- SnP2S6 in R3: GGA-PBE volume per atom 27.3 Å3/atom
- Hg2SO4 in P2/c: HSE06 volume per atom 17.7 Å3/atom; vs lab value: volume = 16.61 Å³/atom (diffraction)
- MnVO3-I: r2SCAN+rVV10 volume per atom 10.3 Å3/atom
- Cs2Ga2Se5 in C2/c: GGA-PBE volume per atom 36.1 Å3/atom
- Eu3(OH)F5 in Cm: r²SCAN volume per atom 15.0 Å3/atom
- palladium(II) hexafluoroantimonate in R-3: r2SCAN+rVV10 volume per atom 13.3 Å3/atom
- Tl3AgCr4O14 in C2/c: r2SCAN+rVV10 volume per atom 15.1 Å3/atom
- MnOF in Pna21: r2SCAN+U volume per atom 10.6 Å3/atom
- MnCoP in F-43m: GGA-PBE volume per atom 12.2 Å3/atom; vs lab value: MnCoP (Pnma): volume = 11.68 Å³/atom (diffraction)
- RbCu3O4 in P4/mmm: r2SCAN+rVV10 volume per atom 15.4 Å3/atom
- SrRhH7 in P2/c: LDA volume per atom 8.8 Å3/atom
- Sc2SnF8 in Cmmm: r2SCAN+rVV10 volume per atom 16.5 Å3/atom
- CsRbNaP in F-43m: r2SCAN+rVV10 volume per atom 31.3 Å3/atom
- ScHfNb2C4 in R3m: r²SCAN volume per atom 11.8 Å3/atom
- Cu2GaBS4 in I-42m: HSE06 volume per atom 16.4 Å3/atom
- MoCl3 in C2/c: r2SCAN+rVV10 volume per atom 22.6 Å3/atom; vs lab value: volume = 22.32 Å³/atom (diffraction)
- NiSnSbAs in P-1: r²SCAN volume per atom 21.8 Å3/atom
- K2FeBr4 in P-1: r2SCAN+U+rVV10 volume per atom 32.5 Å3/atom
- NiBe3 in I4/mmm, no spin: r²SCAN volume per atom 8.3 Å3/atom
- Ta4W5Sn in R-3m: r²SCAN volume per atom 17.1 Å3/atom
- Bi2Se2S in P3m1: r2SCAN+D4 volume per atom 28.8 Å3/atom
- Pt3BrCl5 in P21: r2SCAN+rVV10 volume per atom 23.3 Å3/atom
- TiMnP in P-62m: r²SCAN volume per atom 12.9 Å3/atom
- Ba2UO2(PO4)2 in C2/m: GGA-PBE volume per atom 16.3 Å3/atom; vs lab value: volume = 15.35 Å³/atom (293 K, diffraction)